Crystal; Symmetry; Case; experiment; Method; Lattice parameter a [angstrom]; c lattice constant [angstrom]; Density [g/cm3]; Mean nearest-neighbour distance [angstrom]; Distance from sodium to the closest atom in its first coordination shell [angstrom]; Maximum first-shell Na–neighbour separation r_max [angstrom]
tetragonal cesium sodium sulfide (CsNaS); P4/nmm; at 1.5 GPa; CsNaS (P4/nmm) at ambient pressure: a = 4.821, c = 7.856 Å (diffraction); DFT-PBEsol; 4.652; 7.680; 3.756; 2.999; 2.779; 2.779